DFT results

crystal	symmetry	system	functional	remark	result	experimental value
tetragonal rutile tin(IV) oxide	-	(001) biaxial strain, ε = +3%	DFT-PBEsol	-	mean atomic volume 12.7 Å^3/atom	unstrained SnO2 (P42/mnm): volume = 11.91 Å³/atom (diffraction)
ordered Mg0.5Zn0.5O	P4/mmm, no. 123	-	DFT-PBEsol	-	theoretical density 5.292 g/cc; nearest-neighbor distance averaged over all atoms 2.118 Å; average bond length from Mg to its 6 closest atoms 2.121 Å; average bond length from Zn to its 6 closest atoms 2.121 Å	-
dipotassium monosulfide (K2S)	Fm-3m, no. 225	at 3 GPa	PBEsol+D3(BJ)	-	calculated minimum vertical band gap 3.178 eV	-
ScInN2	P-4m2	-	PET-OMat-S (machine-learned potential)	without LO-TO splitting	ω_max(Γ) 567 cm-1	-